Computed values

crystal  symmetry  system  theory  remark  result  measured
zincblende ZnS  -  ε_[001] = +1.5%, uniaxial  GGA-PBEsol  -  harmonic mean of the directional hole effective masses 0.372 m_e; E_strain 0.738 meV per atom; tension-positive uniaxial stress 0.901 GPa  unstrained ZnS (zincblende, F-43m): hole mass 0.59 m_e (300 K)
MoSiC2  #186  -  GGA-PBEsol  -  DOS within ~0.2 eV of EF 0.351 states/eV per atom; modulus of rigidity (Hill average) 101.6 GPa; isotropic Young's modulus in the Voigt–Reuss–Hill (VRH) scheme 264.8 GPa; C11 375.3 GPa; C12 158.2 GPa; C13 124.3 GPa  -
antiperovskite Ca3GeN  -  -  vdW-DF-C09  -  V/N 21.6 Å^3/atom  volume 21.53 Å³/atom (diffraction)
Al2S3  Cc  -  GGA-PBEsol  doubtful  V/N 21.2 Å^3/atom  -
zincblende SiGe  #216  +0.5% (001) biaxial strain  GGA-PBEsol  -  νH 0.209; vL (polycrystal) 6.290 km/s; polycrystalline transverse sound velocity 3.816 km/s; Debye temperature ΘD from the average sound velocity 452.5 K  -
HfTaC2  #164  -  r²SCAN  without LO-TO splitting  highest optical phonon frequency at Γ 655 cm-1  -
TiSi2C3  #119  (001)-plane biaxial strain: +3%, cell clamped out of plane  GLLB-SC  -  harmonic mean of the directional hole effective masses 0.788 m_e  -
B1 SrSe  -  -  GW (G0W0 from PBE)  -  calculated energy band gap 3.47 eV  optical gap 3.73 eV (NaCl type, 300 K, absorption edge)
CdCuSi  P63/mmc  -  GGA-PBE  doubtful: it includes the strain energy of another functional's geometry  ΔHf 0.25 eV atom⁻¹  -
MgCN2  R-3m  +2.4% biaxial strain in the (0001) plane  r²SCAN  -  a-axis length 3.334 angstrom; unit-cell edge length c 14.03 angstrom; crystal density 2.374 g/cm^3; nearest-neighbor distance averaged over all atoms 1.476 angstrom; shortest center-to-vertex distance in the N coordination polyhedron 1.228 angstrom; distance from N to its farthest first-shell neighbor 1.228 angstrom  unstrained MgCN2 (R-3m): a = 3.273, c = 14.128 Å (powder X-ray diffraction)
Cd2SSe  #115  ε_[001] = +1%, uniaxial  rev-vdW-DF2  -  harmonic mean of the directional hole effective masses 0.178 m_e; E_strain 0.204 meV per atom; tension-positive uniaxial stress 0.240 GPa  -
B3N2P  #119  -  HSE06@PBE  -  calculated min. direct gap 2.502 eV  -